{"formula": "MgCd2Mn3Te6", "sg": "P4/mmm", "case": "at 3 GPa", "xc": "DFT (PBE)", "net spin moment [μ_B/atom]": 1.14}
{"formula": "ScInN2", "sg": "P4/mmm", "case": "-1% uniaxial strain along [110]", "xc": "DFT (LDA)", "remark": "doubtful", "conduction-band effective mass [m_e]": 0.30}
{"formula": "Sn3S5Se", "sg": "P3m1", "xc": "PET-MAD-S 1.6+D3(BJ) (machine-learned potential)", "Hill shear modulus [GPa]": 22.35, "E_Hill [GPa]": 56.42, "elastic stiffness constant C11 [GPa]": 126.0, "elastic stiffness constant C12 [GPa]": 43.38, "elastic stiffness constant C13 [GPa]": 13.14, "elastic stiffness constant C33 [GPa]": 37.77}
{"formula": "TiSSe", "case": "sheet", "xc": "PET-OMat-S (machine-learned potential)", "in-plane ⟨Y2D⟩ [N/m]": 69.40}
{"formula": "Ba3ZrHf2O9", "sg": "P-3m1", "xc": "DFT (PBEsol)", "K0 [GPa]": 167}
{"formula": "Ca6PSbCl6", "sg": "P4/mmm", "case": "on the lattice of Ca6PAsCl6", "xc": "DFT (PBE)", "remark": "without LO-TO splitting", "maximum zone-center phonon frequency (no LO-TO splitting) [cm^-1]": 324}
{"formula": "Na2Co2SeO6", "sg": "C2/m", "xc": "PBE+U", "unit-cell parameter a [Å]": 5.263, "b-axis lattice constant [Å]": 8.950, "unit-cell parameter c [Å]": 5.790, "conventional unit cell angle β [°]": 108.7}
{"formula": "ZrVW", "sg": "Imma", "case": "-1% biaxial strain in the (001) plane", "xc": "DFT (PBEsol)", "electronic density of states near the Fermi level (within about 0.2 eV) [states/eV per atom]": 1.089, "strain energy [meV per atom]": 2.368, "half-trace of the in-plane stress tensor (compression negative) [GPa]": -2.274}
{"formula": "In8Te3Se3S2", "sg": "P3m1", "case": "+2.4% uniaxial strain along [1-100], other dimensions held", "xc": "HSE06@PBE", "remark": "doubtful: the gap is so narrow that the bands may be crossed or inverted", "calculated minimum vertical band gap [eV]": 0.124}
{"formula": "RbFeTe2", "sg": "C2/c", "case": "on the lattice of KFeTe2", "xc": "DFT (PBE)", "mean nearest-neighbour distance [Å]": 2.806, "average distance from the Rb site to its 8 nearest neighbors [Å]": 3.740}
{"formula": "TiTaCu2", "sg": "Pmm2", "xc": "DFT (PBE)", "electronic density of states near the Fermi level (within about 0.2 eV) [states/eV per atom]": 0.713, "mean magnitude of the group velocity on the Fermi surface [10⁵ m/s]": 3.529}
{"formula": "wurtzite gallium antimonide", "case": "at 2 GPa", "xc": "DFT (PBEsol)", "volumetric change [%]": -3.541}
{"formula": "Ba2TiSnO6", "sg": "Fm-3m", "case": "at 2 GPa", "xc": "PET-OMat-S (machine-learned potential)", "atomic volume [A^3/atom]": 13.7}
{"formula": "PbSrHf2O6", "sg": "I-42m", "xc": "PBE0", "calculated minimum vertical band gap [eV]": 5.380}
{"formula": "LiFe2IO6", "sg": "P-31m", "xc": "PBE+U", "unit-cell parameter a [Å]": 5.072, "unit-cell parameter c [Å]": 4.979}
{"formula": "TlAlPAs", "sg": "P3m1", "xc": "SevenNet-0 (machine-learned potential)", "K0 [GPa]": 59}
{"formula": "ordered TlCl0.5Br0.5", "sg": "R-3m", "xc": "DFT (PBEsol)", "atomic volume [A^3/atom]": 33.2}
{"formula": "Si2GeO6", "sg": "C222", "case": "-1.6% biaxial strain in the (001) plane", "xc": "DFT (PBE)", "unit-cell parameter a [Å]": 5.084, "b-axis lattice constant [Å]": 8.957, "unit-cell parameter c [Å]": 5.811, "theoretical density [g/cm^3]": 2.821, "mean nearest-neighbour distance [Å]": 1.634, "min. Ge–1NN distance [Å]": 1.741}
{"formula": "Ti2WMoC4", "sg": "C2/m", "case": "+1% biaxial strain in the (001) plane", "xc": "DFT (r2SCAN)", "atomic volume [A^3/atom]": 10.4}
{"formula": "rock salt indium nitride", "sg": "Fm-3m", "xc": "DFT (PBE)", "K0 [GPa]": 161, "lab value": "bulk modulus 163 GPa (rock-salt, high-pressure phase, zero-pressure value, energy-dispersive XRD)"}
{"formula": "Nb3W3C5", "sg": "Cm", "xc": "PW91", "remark": "doubtful: it includes the strain energy of another functional's geometry", "ΔHf [eV per atom]": -0.31}
{"formula": "zinc blende indium phosphide", "xc": "SevenNet-l3i5 (machine-learned potential)", "atomic volume [A^3/atom]": 26.4, "lab value": "volume 25.27 Å³/atom (diffraction)"}
{"formula": "ordered Hf0.75Ti0.25S2", "sg": "P2/m", "xc": "DFT (r2SCAN)", "remark": "doubtful", "conduction-band effective mass [m_e]": 0.66}
{"formula": "CdNi2O4", "sg": "Fd-3m", "case": "+1.5% biaxial strain in the (110) plane", "xc": "SevenNet-0 (machine-learned potential)", "strain energy [meV per atom]": -0.717, "half-trace of the in-plane stress tensor (compression negative) [GPa]": 1.792}
{"formula": "rutile TiO2", "sg": "P42/mnm", "case": "+0.75% biaxial strain in the (001) plane", "xc": "MACE-MPA-0 (machine-learned potential)", "atomic volume [A^3/atom]": 10.8, "lab value": "unstrained TiO2 (P42/mnm): volume 10.39 Å³/atom (diffraction)"}
{"formula": "MnTiCl6", "case": "2D form", "xc": "DFT (PBE)", "maximum site-projected spin moment [μB]": 4.343}
{"formula": "CoCu", "sg": "P-6m2", "xc": "DFT (PBE)", "ΔHf [eV per atom]": 0.16}
{"formula": "zinc blende ZnSe", "sg": "F-43m", "case": "+1% uniaxial strain along [111]", "xc": "DFT (PBE)", "strain energy [meV per atom]": 0.787, "uniaxial normal stress (compression negative) [GPa]": 0.989}
{"formula": "Ir2CoPtAl4", "sg": "Cmmm", "xc": "DFT (PBEsol)", "ΔHf [eV per atom]": -0.85}
{"formula": "zinc blende gallium bismuthide", "case": "+1% uniaxial strain along [110]", "xc": "PW91", "electronic density of states near the Fermi level (within about 0.2 eV) [states/eV per atom]": 0.096}
{"formula": "Ag2H2OS", "sg": "Pm", "xc": "DFT (PBE)", "ΔHf [eV per atom]": -0.26}
{"formula": "GdCo6Ni3As5", "sg": "P6_3/mmc", "xc": "PBE+U", "atomic volume [A^3/atom]": 14.2}